Computed values

| Compound | Space group | Case | Method | Remark | Result | measured |
|---|---|---|---|---|---|---|
| TiV3(100) surface | P4/nmm | 8.9 Å thick layer | MS-B86bl | - | near-Fermi-level density of states (DOS, window half-width ≈ 0.2 eV) 1.253 states/eV per atom | - |
| C2Cr2MoZr | P4mm | - | DFT-r2SCAN | - | cell volume per atom 11.8 Å³/atom | - |
| InMgSr3(001) surface | Cmcm | 11.5 Å thick layer | HISS | - | calculated E_gap 0.00 eV | - |
| Pb3Se4Sn2Te | Cm | In at the Pb position (In_Pb) (site 1 of 3), site fraction 1/9 | DFT-HSE06 | doubtful: the cells may differ in a second way, such as a distortion that only some of them made, so their differences needn't come from the stated change | calculated widest DOS gap near the Fermi level EF 0.382 eV | - |
| ordered Cd0.75Zn0.25O | Pmn2_1 | - | DFT-HSE06 | - | calculated widest DOS gap near the Fermi level EF 1.309 eV; calculated gap between the highest occupied and lowest unoccupied levels 1.309 eV | Cd0.75Zn0.25O (alloy, Fm-3m): optical gap = 2.8 eV |
| AlPd3 | P4/mbm | neutral Al vacancy (V_Al), 32-site supercell, μ_Pd at the Pd-rich limit | PET-MAD-S 1.6 (machine-learned potential) | - | E_f 0.98 eV | - |
| Hf2Mg3N6Ti | C2/m | - | DFT-PBEsol | without LO-TO splitting | highest optical phonon frequency at Γ 677 cm-1 | - |
| HfSSe | Cm | two-dimensional structure, layer number N = 1 | PET-OMat-S+D3(BJ) (machine-learned potential) | - | E_form -1.42 eV/atom | - |
| zinc diarsenide(001) surface | P4_32_12 | 14.5 Å thick layer | DFT-HSE06 | - | calculated minimum direct band gap 2.192 eV | bulk ZnAs2 (monoclinic, P21/c): band gap = 1.05 eV (exciton optical spectroscopy) |
| GaSiZr4 | I422 | neutral Zr vacancy (V_Zr), relative to the pure elements, supercell of 24 atoms | DFT-PBEsol | - | E_f 4.07 eV | - |
| Ir2Cu3Al3 | P3m1 | (11-20) surface, 4.2 Å film | DFT-PBEsol | - | surface energy per unit area 1.74 J/m^2 | - |
| PrAgPb | P63mc | - | MS1 | not the ground state | cell volume per atom 27.0 Å³/atom | - |